{"formula": "Co7PtPd6", "sg": "P4/mmm", "xc": "MACE-MPA-0 (machine-learned potential)", "Hill shear modulus [GPa]": 91.23, "E_VRH [GPa]": 235.0, "elastic stiffness c11 [GPa]": 325.8, "elastic stiffness c12 [GPa]": 72.03, "elastic stiffness c13 [GPa]": 148.8, "elastic stiffness c33 [GPa]": 272.5}
{"formula": "Nb2TiCN2", "sg": "P3m1, trigonal", "xc": "r2SCAN", "volume per atom [Å3/atom]": 10.5}
{"formula": "VNi2Sb", "sg": "Fm-3m, cubic", "xc": "PET-OMat-S (machine-learned potential)", "remark": "without LO-TO splitting", "highest optical phonon frequency at Γ [1/cm]": 177}
{"formula": "Zn2HgCdTe4", "sg": "P3m1, trigonal", "xc": "PBEsol", "density [g/cm3]": 6.405, "mean NN distance [Å]": 2.692, "a [Å]": 4.418, "unit-cell edge length c [Å]": 14.63, "mean distance between the tellurium site and the 4 closest atoms [Å]": 2.721}
{"formula": "MnFeGe2", "sg": "P6/mmm", "case": "+0.5% biaxial strain in the (0001) plane", "xc": "PBE", "density of states within about 0.4 eV of the Fermi energy [states/eV per atom]": 0.832, "spin polarisation in the vicinity of the Fermi level [%]": -17.50, "largest on-site spin moment [μ_B]": 1.691}
{"formula": "alpha-quartz SiO2", "sg": "P3221", "case": "-1% biaxial strain in the (0001) plane", "xc": "PET-OMAD-S+D3(BJ) (machine-learned potential)", "volume per atom [Å3/atom]": 12.1, "experiment": "unstrained SiO2 (P3221): volume 12.56 Å³/atom (298 K, diffraction)"}
{"formula": "Al2CuAg2", "sg": "Immm, orthorhombic", "case": "+1% biaxial strain in the (001) plane", "xc": "LDA", "calculated electronic band gap [eV]": 0.00}
{"formula": "AlInYN3", "sg": "P21, monoclinic", "case": "+1.2% shear strain between [100] and [010]", "xc": "PBEsol", "remark": "doubtful", "mh* (harmonic average over directions) [m_0]": 1.881}
{"formula": "gamma′-Fe4C", "sg": "Pm-3m", "case": "no spin", "xc": "LDA", "remark": "doubtful: it includes the strain energy of another functional's geometry", "ΔE relative to the FM-initialized calculation [meV per Fe atom]": 88.21}
{"formula": "SnSi4C5", "sg": "I-4, tetragonal", "xc": "MACE-MPA-0 (machine-learned potential)", "Hill shear modulus [GPa]": 134.0, "E_VRH [GPa]": 325.2, "elastic stiffness c11 [GPa]": 339.0, "elastic stiffness c12 [GPa]": 97.09, "elastic stiffness c13 [GPa]": 131.7, "elastic stiffness c33 [GPa]": 303.9}
{"formula": "TaSn2ScO6", "sg": "Pmm2, orthorhombic", "xc": "MACE-MPA-0 (machine-learned potential)", "volume per atom [Å3/atom]": 14.6}
{"formula": "GeInSbSe4", "sg": "I-4m2", "xc": "PBEsol", "density [g/cm3]": 5.978, "mean NN distance [Å]": 2.700, "a [Å]": 5.643, "unit-cell edge length c [Å]": 10.91, "mean distance between the indium site and the 6 closest atoms [Å]": 2.782}
{"formula": "Pb2Th3", "sg": "P4/mbm, tetragonal", "xc": "SevenNet-l3i5 (machine-learned potential)", "Hill shear modulus [GPa]": 21.18, "E_VRH [GPa]": 57.94, "elastic stiffness c11 [GPa]": 98.30, "elastic stiffness c12 [GPa]": 60.84, "elastic stiffness c13 [GPa]": 65.73, "elastic stiffness c33 [GPa]": 79.40}
{"formula": "HgCdI4", "sg": "P-4m2, tetragonal", "xc": "PET-MAD-S 1.6+D3(BJ) (machine-learned potential)", "formation energy per atom [eV atom⁻¹]": -0.76}
{"formula": "Al4Pd4ZrSr", "sg": "P4mm, tetragonal", "xc": "PBE", "density of states within about 0.2 eV of the Fermi energy [states/eV per atom]": 0.630}
{"formula": "zirconium silicate (ZrSiO4)", "sg": "P-421m, tetragonal", "xc": "PBEsol", "remark": "doubtful: it includes the strain energy of another functional's geometry", "formation energy per atom [eV atom⁻¹]": -2.95, "experiment": "ZrSiO4 (zircon, I41/amd): formation enthalpy -2033.4 kJ/mol, or -3.5125 eV/atom (298 K)"}
{"formula": "zinc-blende magnesium telluride", "xc": "AM05", "volume per atom [Å3/atom]": 33.8, "experiment": "MgTe (P63mc): volume 32.42 Å³/atom (diffraction)"}
{"formula": "Ge2Au2Te5", "sg": "P-3m1, trigonal", "case": "-1.6% uniaxial strain along [1-100]", "xc": "LDA", "calculated electronic band gap [eV]": 0.00}
{"formula": "rutile SnO2", "sg": "P42/mnm", "case": "-1.5% uniaxial strain along [100]", "xc": "PW91", "remark": "without LO-TO splitting", "highest optical phonon frequency at Γ [1/cm]": 727, "experiment": "unstrained SnO2 (rutile, P42/mnm): highest zone-centre phonon 779.2 cm⁻¹ (powder, Raman)"}
{"formula": "Ni3RuSi8", "sg": "Cmmm, orthorhombic", "xc": "RPBE", "formation energy per atom [eV atom⁻¹]": -0.28}
{"formula": "L12 Ag3Au", "sg": "Pm-3m", "xc": "WC", "volume per atom [Å3/atom]": 16.8}
{"formula": "V3MnLi2O8", "sg": "R3m, rhombohedral", "xc": "PET-OMat-S (machine-learned potential)", "volume per atom [Å3/atom]": 10.8}
{"formula": "Ag4CuAl5", "sg": "P-6m2", "xc": "LDA", "formation energy per atom [eV atom⁻¹]": -0.10}
{"formula": "FeMoTi2", "sg": "P2/m, monoclinic", "case": "-2% uniaxial strain along [001]", "xc": "MACE-MPA-0 (machine-learned potential)", "total energy per atom referenced to zero strain [meV/atom]": 2.686, "applied uniaxial stress (σ > 0 for tension) [GPa]": -2.952}
{"formula": "BiMnS2Cl", "sg": "C2/m, monoclinic", "case": "+1% biaxial strain in the (001) plane", "xc": "SCAN", "largest on-site spin moment [μ_B]": 4.481}
{"formula": "BiSnBr", "sg": "P3m1, trigonal", "xc": "PBEsol+D3", "average Fermi velocity [10⁵ m/s]": 3.587}
{"formula": "TaFeLaKO6", "sg": "P4mm, tetragonal", "case": "on the lattice of KLaAlTaO6", "xc": "HSE06", "net spin moment [μB/atom]": 0.50}
{"formula": "Mg2C2O3Se3", "sg": "C2, monoclinic", "xc": "PBE", "density [g/cm3]": 2.887, "mean NN distance [Å]": 1.610, "a [Å]": 8.386, "length of lattice vector b [Å]": 8.096, "unit-cell edge length c [Å]": 6.060, "lattice angle β of the conventional cell [deg]": 91.35}
{"formula": "CoFe", "sg": "Pm-3m, cubic", "xc": "PBE", "remark": "without LO-TO splitting", "highest optical phonon frequency at Γ [1/cm]": 263}
{"formula": "HfZr3O8", "sg": "C222", "case": "+3% biaxial strain in the (100) plane", "xc": "r2SCAN", "remark": "doubtful", "mh* (harmonic average over directions) [m_0]": 2.030}
{"formula": "ZnBa3P2S", "sg": "P4/mmm, tetragonal", "case": "at 0.5 GPa", "xc": "PET-MAD-S 1.6 (machine-learned potential)", "volume per atom [Å3/atom]": 33.0}
{"formula": "In3P2As", "sg": "Cm", "case": "Cm order with 39% unlike pairs", "xc": "rSCAN", "remark": "doubtful: it includes the strain energy of another functional's geometry", "formation energy per atom [eV atom⁻¹]": -0.38}